Calculated properties

At the PBEsol level, TaRhSn in F-43m shows a calculated smallest direct gap of 1.395 eV.

At the r2SCAN+D3(BJ) level, MgTa2O6 in Imm2 shows a mean electronic relative permittivity of 4.772 and a long-wavelength refractive index (mean over directions) of 2.184. Experimentally, MgTa2O6 (P42/mnm) has a refractive index of 2.18 (along c, direct focusing in a polarizing microscope).

At the PBEsol level, PbCdSnSe3 in P3m1 shows a formation energy of -0.48 eV/atom.

According to MACE-MPA-0 (machine-learned potential), Sr2Sb2O7 weberite (-0.8% biaxial strain parallel to (001)) has an energy relative to the unstrained cell of 1.600 meV/atom and a mean in-plane stress, positive in tension of -2.303 GPa.

According to r2SCAN, stannite Ag2CoSnS4 (-0.8% biaxial strain parallel to (100)) has a volume of 22.4 Å³/atom.

At the PBEsol level, Y3Sb2Se in P-3m1 shows a resistivity times mean free path, ρλ (in the basal plane) of 22.79 10⁻¹⁶ Ω m², a resistivity times mean free path, ρλ (along c) of 39.64 10⁻¹⁶ Ω m², a Poisson's ratio (Hill average) of 0.253, a longitudinal speed of sound in a polycrystal of 4.553 km/s, a transverse speed of sound in a polycrystal of 2.618 km/s and an elastic Debye temperature of 289.4 K.

At the r2SCAN level, Zr2As2O in C2/m shows a density of states within about 0.2 eV of the Fermi level of 0.159 states/eV per atom.

At the HSE06 level, Ba3OTe2 in P-3m1 shows a volume of 34.6 Å³/atom.

At the SevenNet-l3i5 (machine-learned potential) level, BaCdF4 in Cmc21 shows a formation energy of -3.06 eV/atom.

According to PBEsol, Sr2CdAsSb in Cmc21 (+0.5% biaxial strain in the (010) plane) has a calculated smallest direct gap of 0.375 eV.

According to PBEsol, Ti5Rh3 in P4/mmm has a lowest optical phonon at the zone centre (negative if imaginary) of 85.83 cm⁻¹, a resistivity from phonons at 300 K (in the basal plane) of 36.27 μΩ cm, a resistivity from phonons at 300 K (along c) of 143.4 μΩ cm, an electron-phonon coupling constant λ of 0.583 and an electrons' mean free path at 300 K of 3.637 nm.

At the r2SCAN-L level, VTa2B2 in P4/mbm shows a volume of 11.7 Å³/atom.